Calculated properties

perovskite KMgF3 [Pm-3m, no. 221], at 9 GPa by GW (G0W0 from PBE) → computed E_g 12.25 eV
face-centered cubic Al, at 10 GPa by DFT (PBEsol) → density of states within about 0.2 eV of the Fermi energy 0.361 states/eV per atom, average Fermi velocity 14.62 10⁵ m/s, free-carrier plasma energy averaged over all directions 12.34 eV, ⟨ρλ⟩ (orientational average) 5.152 10⁻¹⁶ Ω m²; vs measured: Al (Fm-3m) at ambient pressure: plasma energy = 14.9 eV, product of resistivity and mean free path = 7.6 10⁻¹⁶ Ω m² (single crystal, by Fuchs' model, residual resistivity against thickness)
VGeSi [P4/nmm] by PET-OMat-S (machine-learned potential) (remark: without LO-TO splitting) → top zone-centre optical mode 345 1/cm
cubic Mg3PbS4 [Pm-3m, no. 221] by DFT-LDA → average volume per atom 19.6 Å³/atom
half-Heusler YNiSb, at 3 GPa by rSCAN → average volume per atom 20.5 Å³/atom; vs measured: YNiSb (F-43m) at ambient pressure: volume = 20.96 Å³/atom (diffraction)
rhombohedral MgGeO2 [R-3m, no. 166] by DFT (PBEsol) → theoretical density 4.762 g/cm³, average distance from each atom to its closest neighbor 2.189 Å, lattice parameter a 3.119 Å, unit-cell parameter c 16.01 Å, average distance from the Ge site to its 6 nearest neighbors 2.361 Å
Ca2BeN2 [I4/mmm] by DFT (PBE) → computed minimum direct band gap 1.081 eV
cubic NiSe2 [Pa-3, no. 205] by DFT (PBEsol) → density of states within about 0.4 eV of the Fermi energy 0.611 states/eV per atom, VRH shear modulus G 48.26 GPa, Hill-averaged Young's modulus 126.5 GPa, second-order elastic constant C11 180.2 GPa, second-order elastic constant C12 76.46 GPa, second-order elastic constant C44 46.00 GPa
tetragonal TiHfCO [P4/mmm, no. 123] by DFT (PBEsol) → lowest q = 0 optical phonon frequency ν_opt (minus sign if imaginary) 186.7 1/cm, ρ_ab (phonon-limited, 300 K) 17.43 μΩ-cm, c-axis ρ_e-ph at 300 K 24.23 μΩ-cm, electron-phonon interaction constant lambda 0.672, electronic MFP λ_e (T = 300 K) 4.629 nm
K4ZnAs2 [R-3m] by DFT (PBEsol) (remark: without LO-TO splitting) → top zone-centre optical mode 324 1/cm
layered LiCoO2, -3% biaxial strain in the (10-10) plane by PET-OMAD-S+D3(BJ) (machine-learned potential) → average lattice thermal conductivity at 300 K 40.98 W/(m·K), lattice thermal conductivity perpendicular to the c axis at 300 K 54.78 W/(m·K), c-axis lattice thermal conductivity at 300 K 13.38 W/(m·K), direction-averaged lattice contribution to the thermal conductivity at 300 K with every element isotopically pure 41.95 W/(m·K); vs measured: unstrained LiCoO2 (R-3m): thermal conductivity = 4 W/(m K) (polycrystal, 280 K, steady-state)
hexagonal MoP, at 8 GPa by DFT (PBEsol) → elastic Debye temperature θ_D 627.1 K; vs measured: MoP (hexagonal WC-type, P-6m2) at ambient pressure: Debye temperature = 573 K (single crystal, calorimetric, specific heat)
cubic WRu2In [Fm-3m, no. 225] by PET-MAD-S 1.6 (machine-learned potential) → ΔH_f 0.08 eV/atom
cubic K2Te [Fm-3m, no. 225], -1% uniaxial strain along [001] by DFT (PBEsol) (remark: doubtful) → direction-averaged hole mass m_h (harmonic mean) 2.396 m0
C15 ZrV2, on the lattice of ZrMo2 by DFT (PBEsol) → average distance from each atom to its closest neighbor 2.818 Å, average distance from the V site to its 6 nearest neighbors 2.665 Å
rhombohedral BeZnSeTe [R3m, no. 160], -1% biaxial strain in the (0001) plane by DFT-LDA → computed E_g 1.49 eV
orthorhombic HInO2 [Pmn21, no. 31] by PET-OMAD-S (machine-learned potential) (remark: without LO-TO splitting) → top zone-centre optical mode 1927 1/cm
orthorhombic BN [Fmm2, no. 42], at 4 GPa by DFT-LDA → average volume per atom 8.0 Å³/atom; vs measured: BN (F-43m) at ambient pressure: volume = 5.91 Å³/atom (diffraction)
MgPb3Se4 [Pm-3m] by DFT (PBEsol) → density of states within about 0.4 eV of the Fermi energy 0.042 states/eV per atom, VRH shear modulus G 31.11 GPa, Hill-averaged Young's modulus 78.62 GPa, highest zone-center phonon frequency of the computed cell 110.9 1/cm, polycrystalline Poisson's ratio ν (Hill average) 0.263, polycrystalline longitudinal sound velocity 3.609 km/s
B2 MgSc [Pm-3m] by DFT (PBEsol) (remark: without LO-TO splitting) → top zone-centre optical mode 265 1/cm
L21 TiCu2Al, at 8 GPa by r2SCAN meta-GGA → average volume per atom 12.8 Å³/atom; vs measured: TiCu2Al (Fm-3m) at ambient pressure: volume = 13.66 Å³/atom (diffraction)
rock-salt RbBr [Fm-3m, no. 225], at 3 GPa by PET-OMAD-S (machine-learned potential) → bulk modulus K 28 GPa; vs measured: RbBr (Fm-3m) at ambient pressure: bulk modulus = 13.016 GPa (isothermal)
wurtzite BP [P63mc, no. 186], at 16 GPa by mBJ → computed E_g 1.53 eV; vs measured: BP (adamantine, F-43m) at ambient pressure: band gap = 2.0 eV (300 K)
diamond-cubic Ge [Fd-3m, no. 227] by r2SCAN meta-GGA → average volume per atom 22.9 Å³/atom; vs measured: volume = 22.63 Å³/atom (diffraction)
cubic perovskite CsCaBr3 [Pm-3m, no. 221] by DFT (PBEsol) → lowest q = 0 optical phonon frequency ν_opt (minus sign if imaginary) 28.67 1/cm
RhAl3 [Pm-3m] by DFT (PBEsol) → bulk modulus K 147 GPa
fluorite-type CuAl2 [Fm-3m] by PET-OMAD-S (machine-learned potential) → polycrystalline longitudinal sound velocity 6.406 km/s, transverse elastic wave velocity in the polycrystal 3.592 km/s, elastic Debye temperature θ_D 475.6 K; vs measured: CuAl2 (I4/mcm): Debye temperature = 402 K (single crystal, from elastic constants, pulse-echo-overlap elastic constants at 4.2 K)
TiNbCN [I41md] by PET-OMat-S (machine-learned potential) → bulk modulus K 269 GPa
L12 MgAg3 [Pm-3m] by PET-OMat-S (machine-learned potential) → average volume per atom 18.0 Å³/atom; vs measured: volume = 17.34 Å³/atom (diffraction)
B2 RuAl [Pm-3m, no. 221], at 2.5 GPa by r2SCAN meta-GGA → density of states within about 0.2 eV of the Fermi energy 0.746 states/eV per atom, average Fermi velocity 5.879 10⁵ m/s, free-carrier plasma energy averaged over all directions 8.110 eV, ⟨ρλ⟩ (orientational average) 5.500 10⁻¹⁶ Ω m²
α-KHF2 by DFT (PBEsol) → lattice parameter a 5.616 Å, unit-cell parameter c 6.733 Å, theoretical density 2.443 g/cm³, average distance from each atom to its closest neighbor 1.544 Å; vs measured: a = 5.67, c = 6.81 Å (diffraction), density = 2.37 g/cm³ (α, relative density)
tetragonal Ti2Cd [I4/mmm, no. 139] by DFT (PBEsol) → second-order elastic constant C13 77.45 GPa, second-order elastic constant C33 144.1 GPa, second-order elastic constant C44 72.01 GPa, polycrystalline Poisson's ratio ν (Hill average) 0.340, polycrystalline longitudinal sound velocity 4.841 km/s, transverse elastic wave velocity in the polycrystal 2.384 km/s